{"compound": "PtBiSb", "space_group": "P2₁3", "method": "DFT (r2SCAN)", "net spin moment [μ_B/atom]": 0.00}
{"compound": "LaPdIn", "space_group": "P6̄2m", "method": "r2SCAN+rVV10", "calculated energy band gap [eV]": 0.00}
{"compound": "ordered Mg₀.₁₂₅Zn₀.₈₇₅Se", "space_group": "F4̄3m", "method": "hybrid DFT (HSE06)", "net spin moment [μ_B/atom]": 0.00}
{"compound": "TbCdSn", "space_group": "P63/mmc", "system": "(10-13) surface", "method": "DFT (r2SCAN)", "E_surf [J m⁻²]": 0.99}
{"compound": "NbPt2", "space_group": "Immm", "system": "(015) surface", "method": "DFT-PBEsol", "E_surf [J m⁻²]": 2.60}
{"compound": "InCr3Tc2Se8", "space_group": "R-3m", "method": "DFT (r2SCAN)", "atomic volume [Å³ per atom]": 21.8}
{"compound": "ThTa2O7", "space_group": "C2/m", "method": "r2SCAN+rVV10", "net spin moment [μ_B/atom]": 0.00}
{"compound": "Zn2GeSiN4", "space_group": "P21", "method": "hybrid DFT (HSE06)", "calculated lowest direct bandgap [eV]": 4.18, "crystallographic density Dx [g cm⁻³]": 5.52, "energy above the convex hull of competing phases [meV per atom]": 6}
{"compound": "LiTmSiO₄", "space_group": "Pnma", "method": "r2SCAN+rVV10", "crystallographic density Dx [g cm⁻³]": 5.54, "energy above the convex hull of competing phases [meV per atom]": 7}
{"compound": "titanite-type CaAlSiO₄F", "method": "r2SCAN0", "atomic volume [Å³ per atom]": 10.6, "expt.": "volume 10.75 Å³/atom (diffraction)"}
{"compound": "Li₃As (lithium arsenide)", "space_group": "P6₃/mmc", "method": "HSE06+D3", "ΔEf [eV per atom]": -0.88, "expt.": "formation enthalpy -340 kJ/mol"}
{"compound": "Li₂CN₂ (lithium cyanamide)", "space_group": "I4/mmm", "method": "DFT (r2SCAN)", "largest eigenvalue of κ_lat (r2SCAN, phonon BTE, T = 300 K) [W/m·K]": 16.01}
{"compound": "MnScGaS₄", "space_group": "Pnma", "method": "DFT (r2SCAN)", "phonon mean-free-path at a normalised accumulated thermal conductivity of 0.5 at 300 K (Peierls–Boltzmann equation, r²SCAN) [nm]": 51.1, "Γ_4ph/Γ_total of heat-carrying phonons at 300 K (r2SCAN, BTE) [%]": 7.0}
{"compound": "CdIn2SnAs4", "space_group": "I-42m", "method": "r2SCANh", "calculated lowest direct bandgap [eV]": 0.44, "crystallographic density Dx [g cm⁻³]": 5.60, "energy above the convex hull of competing phases [meV per atom]": 1}
{"compound": "Rh₂SnAs", "space_group": "P2₁/c", "method": "DFT (r2SCAN)", "crystallographic density Dx [g cm⁻³]": 9.83, "energy above the convex hull of competing phases [meV per atom]": -62, "cohesive energy Ec [eV per atom]": 4.83, "total density of states (TDOS) at EF [per eV per atom]": 0.18}
{"compound": "Cd₃AsCl₃", "space_group": "Pnma", "system": "(310) facet", "method": "r2SCAN+rVV10", "E_surf [J m⁻²]": 0.46}